DFT results

Hf2TaNbTe8 in C2/m was studied in LDA, where its theoretical bandgap energy equals 0.00 eV.
A substitutional hafnium impurity at the niobium site (Hf_Nb) (site 3 of 5) in C2N3Nb5 in #8 (1-in-15 replacement) was studied in PBE, where its average DOS within approximately ±0.4 eV of the Fermi level equals 0.485 states/eV per atom.
Within r2SCAN+D3(BJ), a nanosheet of α-dibismuth triselenide (2-layer-thick film) is found to have a hole eff. mass (directional harmonic avg.) of 8.671 m_e.
Within r²SCAN, a substitutional lithium impurity at the silver site (Li_Ag) in AgCu2 in #164 (1-in-9 replacement) (remark: doubtful) is found to have an average DOS within approximately ±0.4 eV of the Fermi level of 0.294 states/eV per atom.
Within PW91, the (11-20) surface of CN2V2Zr in #156 (thickness t = 6.1 Å) is found to have a work function Φ of 3.24 eV.
The (110) surface of SSeSn in #74 (thickness t = 13.3 Å) was studied in PBEsol, where its ionization potential equals 5.82 eV.
Within rVV10, a nanosheet of MoSSe in #156 (5-layer-thick film) (remark: doubtful) is found to have a work function Φ of 3.92 eV.
A neutral tellurium-on-sulfur antisite (Te_S) in Ge3SSeTe in #8 (-1.5% biaxial strain in the (11-20) plane, 24-atom supercell) was studied in PBE, where its average outward displacement of the defect's nearest neighbors equals 0.185 Å and its greatest distance moved by any host atom equals 0.193 Å.
The (010) surface of NaY2ScS4 in C2/m (5.8 Å film) was studied in r²SCAN, where its average DOS within approximately ±0.2 eV of the Fermi level equals 0.442 states/eV per atom.
A nanosheet of Ge2S3Se3Sn in #157 (1 layer thick) was studied in HSE06@PBE, where its theoretical bandgap energy equals 0.97 eV.
Within MACE-MPA-0+D3(BJ) (machine-learned potential), HfCl4 (hafnium(IV) chloride) in #13 is found to have a formation enthalpy of -2.07 eV/atom. In the lab, it shows a formation enthalpy of -237 kcal/mol (298 K).
Within LDA, the (001) surface of CuNi in #12 (thickness t = 16.8 Å) is found to have a surface energy of 2.39 J/m2.
The (11-20) surface of CdS2SeZn2 in #156 (thickness t = 7.9 Å) was studied in PBE+D3(BJ) (remark: doubtful: it includes the strain energy of another functional's geometry), where its surface energy equals 0.47 J/m2.
Within r2SCAN+SOC, a substitutional phosphorus impurity at the sulfur site (P_S) (site 3 of 3) in MoS3SeTa in #156 (1-in-12 replacement) is found to have an average DOS within approximately ±0.4 eV of the Fermi level of 0.342 states/eV per atom.
Li2TaNbO6 in R3 was studied in mBJ, where its theoretical widest gap in the density of states around EF equals 4.386 eV and its theoretical energy separation between the highest filled and lowest empty states equals 4.386 eV.
Within HSE06, the (010) surface of PdSSe in #14 (thickness t = 11.4 Å) is found to have a theoretical minimum direct band gap of 0.833 eV. In the lab, bulk PdSSe (alloy, Pbca) shows a band gap of 0.65 eV.
tetradymite-type Bi2Se2Te was studied in HSE06@PBE, where its theoretical minimum direct band gap equals 0.945 eV. Experimentally, Bi2Se2Te (alloy, R-3m) has a band gap of 0.25 eV (ARPES at 10-80 K).
Y2Ge2O7 (yttrium digermanate) in #12 was studied in PBEsol, where its orientationally averaged electronic relative permittivity εr,∞ equals 3.526 and its long-wavelength refractive index n∞ averaged over polarisation directions equals 1.878. In experiments on Y2Ge2O7 (P41212), the refractive index is 1.84.
Within optB88-vdW, a thin (10-10)-oriented layer of CuSn (approx. thickness 7 Å, Al instead of the outermost Sn) is found to have a work function Φ of 4.33 eV.
Within GLLB-SC, a sheet of Ge2SSe in P21/m (1 layer) is found to have an electron band mass of 0.29 m_e.
The (110) surface of rock-salt BaS in Fm-3m (13.3 Å film) was studied in PBE, where its electron affinity χ equals 1.78 eV. In the lab, BaS (cubic, Fm-3m) shows an electron affinity of 0.84 eV (800 K).
tiemannite (mercury(II) selenide) was studied in MACE-MPA-0 (machine-learned potential), where its volume per atom equals 31.1 Å3/atom. In the lab, HgSe (F-43m) shows a volume of 27.98 Å³/atom (diffraction).
A sheet of GeAsSe in Pnna (3 layers) was studied in r2SCAN+D3(BJ), where its electron band mass equals 0.79 m_e.
The (100) surface of CdMg5O6 in #12 (thickness t = 13.9 Å) was studied in PBE, where its surface energy equals 2.17 J/m2.
The (001) surface of η-AuSn4 in #68 (thickness t = 13.1 Å) was studied in optB88-vdW (remark: doubtful: it includes the strain energy of another functional's geometry), where its surface energy equals 0.61 J/m2.
Within PBE, the (010) surface of CrMoN4W2 in #8 (thickness t = 7.1 Å) (remark: doubtful: it includes the strain energy of another functional's geometry) is found to have a surface energy of 2.17 J/m2.
Within LDA, a substitutional chlorine impurity at the carbon site (Cl_C) (next to 1 Nb, 4 Ta and 1 Ti) in C6Nb3Ta2Ti in #6 (8.33% Cl doping) is found to have an average DOS within approximately ±0.4 eV of the Fermi level of 0.326 states/eV per atom.
A nanosheet of Se4SnV in #10 (1 layer thick) was studied in LDA, where its average DOS within approximately ±0.2 eV of the Fermi level equals 0.495 states/eV per atom, its near-EF spin polarization equals 47.68 % and its largest single-site spin moment (m_max) equals 0.947 Bohr magnetons.
Within LAK, a neutral tin vacancy (V_Sn) in Ge4Si3Sn in #215 (supercell size: 32 atoms, reference: pure elements) is found to have a formation enthalpy of 3.02 eV.
Within PBE, AlGa3O6 in R3 is found to have a lattice parameter a of 5.001 Å, a lattice constant c of 13.51 Å, a D_calc of 5.656 g cm⁻³, a mean nearest-neighbour distance of 1.927 Å and an average distance between Ga and its 6 nearest neighbours of 2.030 Å.
Within rSCAN, a (001) film of RbBr (about 10 Å thick, with K for the outermost Rb) is found to have an electron affinity χ of 1.48 eV.
Within PBEsol, the (100) surface of NaZnSb (sodium zinc antimonide) in #129 (thickness t = 6.6 Å) (remark: doubtful) is found to have an average DOS within approximately ±0.2 eV of the Fermi level of 0.118 states/eV per atom.